Simulation summary

Task: estimate the r2SCAN meta-GGA result for SrVF6 (R-3m) (spins alternating (0001) planes) (remark: doubtful: it includes the strain energy of another functional's geometry).
Answer: energy relative to the solution obtained from ferromagnetic initial spins -0.17 meV per V atom

Q: What does HSE06+BSE give for Li2O (Pnma)?
A: The lowest direct exciton binding energy is 1.050 eV, the first bright exciton energy EX is 6.497 eV and the n_BSE(589 nm) is 1.866.
When Li2O (Fm-3m) is measured, the refractive index is 1.644 (at 589 nm, handbook value).

Q: What does rMS-RPBEl give for FeGaO4 (P21/c) (on the lattice of RuGaO4)?
A: The max. atomic spin moment ms is 2.221 Bohr magnetons.

Q: What does revPBE0 give for BeZn2SeTe2 (Imm2)?
A: The calculated energy band gap is 3.19 eV.

Q: What does r2SCAN+SOC give for ZrRuSi (Pnma) (+1.2% uniaxial strain along [001])?
A: The N(E) within ~0.4 eV of EF is 0.446 states/eV per atom.

Q: What does MACE-MPA-0 (machine-learned potential) give for Sc2BC2 (I4/mmm) (+1.5% biaxial strain in the (001) plane)?
A: The cell volume per atom is 12.0 A^3/atom.

Task: estimate the r2SCAN meta-GGA result for Sr2La2CoW2O12 (R-3m).
Answer: cell volume per atom 12.7 A^3/atom

Task: estimate the r2SCAN+SOC result for U2Cu4P5 (I4/mmm).
Answer: net magnetization 0.30 μ_B/atom

Task: estimate the PBEsol+DMFT result for Sc3Rh2Pt (P4/mmm) (-3% biaxial strain in the (001) plane, other dimensions held).
Answer: maximum dynamically screened moment of a d shell in the paramagnetic state 0.023 Bohr magnetons, largest instantaneous d-shell moment m_inst 1.175 Bohr magnetons and quasiparticle mass renormalization 1.027

Q: What does PET-OMAD-S (machine-learned potential) give for La5Ag4Si (P4/mmm)?
A: The elastic stiffness c44 is 19.18 GPa, the Poisson's ratio νH in the Hill approximation is 0.389, the polycrystalline longitudinal sound velocity is 3.211 km/s, the isotropic aggregate VS is 1.371 km/s and the elastic Debye temperature θD is 155.8 K.

Task: estimate the mBEEF result for Mg5PrLu2 (I4/mmm).
Answer: cell volume per atom 25.6 A^3/atom

Task: estimate the MACE-MPA-0 (machine-learned potential) result for AgAuBi8 (C222).
Answer: frequency of the lowest Γ-point optical mode (negative values denote imaginary frequencies) 15.01 1/cm

Task: estimate the r2SCAN meta-GGA result for h-ZrRuP (P-62m) (-1% biaxial strain in the (11-20) plane).
Answer: cell volume per atom 15.1 A^3/atom

Q: What does r2SCAN meta-GGA give for Mg2PbZnTe4 (Pm) (+1.5% uniaxial strain along [100], other dimensions held)?
A: The strong optical absorption onset E_onset at 10 μm⁻¹ is 2.238 eV, the reflectance R at λ = 589 nm is 30.66 %, the 589 nm refractive index is 3.453, the k (589 nm) is 0.299, the 193 nm refractive index is 1.506 and the k (193 nm) is 2.146.

Task: estimate the DD-PBE0 result for Ca2ScNbO6 (Fm-3m).
Answer: calculated Eg (direct) 4.618 eV

Task: estimate the DFT-LDA result for C14H22Cl2Cu2N4O2 (P-1).
Answer: calculated Eg (direct) 0.869 eV